Within RPBE, rutile-type NiF$_2$ (remark: not the ground state) is found to have a volume per atom of 12.2 A^3/atom. In experiments on NiF2 (P42/mnm), the volume is 11.11 Å³/atom (diffraction).
Within PBE+U, Ag$_4$MnNi$_3$O$_8$ (R-3m, no. 166) is found to have a volume per atom of 11.2 A^3/atom.
Within PBE, FeCo$_3$ (Pm-3m, no. 221) is found to have a volume per atom of 11.1 A^3/atom.
Within SevenNet-0 (machine-learned potential), NaNbO$_2$S (P4/mmm, no. 123) is found to have a volume per atom of 15.8 A^3/atom.
Within PBEsol, SnPbSi (C2/m, no. 12) is found to have a volume per atom of 27.2 A^3/atom.
Within GFN1-xTB (tight binding), Sn$_2$GeSi (Pmm2, no. 25) (-1% uniaxial strain along [001]) is found to have a volume per atom of 27.6 A^3/atom.
Mg$_{14}$AlSb (P-6m2, no. 187) was studied in PBEsol, where its volume per atom equals 22.0 A^3/atom.
Within PBE+D4, Ga$_2$AlP$_3$ (P3m1, no. 156) (+2.4% biaxial strain in the (0001) plane) is found to have a volume per atom of 20.9 A^3/atom.
Within r²SCAN, rock-salt GeS (Fm-3m) is found to have a volume per atom of 19.5 A^3/atom. As measured, GeS (Pnma) has a volume of 20.54 Å³/atom (diffraction).
Within PET-MAD-S 1.6 (machine-learned potential), double perovskite BiNaCs2I6 (-1.5% (111) biaxial strain) is found to have a volume per atom of 46.1 A^3/atom.
Cu$_2$Cd$_2$N (P4/mmm, no. 123) (at 1.5 GPa) was studied in AM05, where its volume per atom equals 14.6 A^3/atom.
Within PBE, InGa$_5$Sb$_2$As$_4$ (Pm, no. 6) is found to have a volume per atom of 27.0 A^3/atom.
La2ZnMo3O10 (I-4m2) was studied in MACE-MPA-0 (machine-learned potential), where its volume per atom equals 13.7 A^3/atom.
tetragonal HfO$_2$ was studied in r²SCAN, where its volume per atom equals 11.1 A^3/atom. Experimentally, HfO2 (P21/c) has a volume of 11.53 Å³/atom (diffraction).
Within PBE, Li$_2$TaNbO$_6$ (R3, no. 146) (-2% biaxial strain in the (0001) plane) is found to have a volume per atom of 10.5 A^3/atom.
Within LDA, FeNiBP (Pm, no. 6) (at 4 GPa) is found to have a volume per atom of 9.1 A^3/atom.
HLuO$_2$ (Pa-3, no. 205) was studied in PBEsol, where its volume per atom equals 10.0 A^3/atom.
Sr$_2$ZrTiO$_6$ (Amm2, no. 38) (started as Cm) was studied in AM05+U, where its volume per atom equals 13.3 A^3/atom.
Within Tersoff (force field), Si7C (Amm2) (-1.2% biaxial strain in the (001) plane) is found to have a volume per atom of 16.7 A^3/atom.
Hf$_3$Ni$_2$Si$_3$ (Cmcm, no. 63) (+1.5% biaxial strain in the (001) plane) was studied in LDA, where its volume per atom equals 14.9 A^3/atom. As measured, unstrained Hf3Ni2Si3 (Cmcm) has a volume of 15.35 Å³/atom (diffraction).
IrNi$_3$Si$_4$ (Pm, no. 6) was studied in PBE, where its volume per atom equals 12.9 A^3/atom.
CuGaSeTe (I212121) (+3% biaxial strain in the (001) plane) was studied in LDA, where its volume per atom equals 23.8 A^3/atom.
PbI2 (Cmce) was studied in optB86b-vdW, where its volume per atom equals 42.8 A^3/atom. Experiment gives PbI2 (R-3m) a volume of 41.84 Å³/atom (diffraction).
Within PBE, KLaZrTiO$_6$ (P2/m, no. 10) (at 4.5 GPa) is found to have a volume per atom of 12.9 A^3/atom.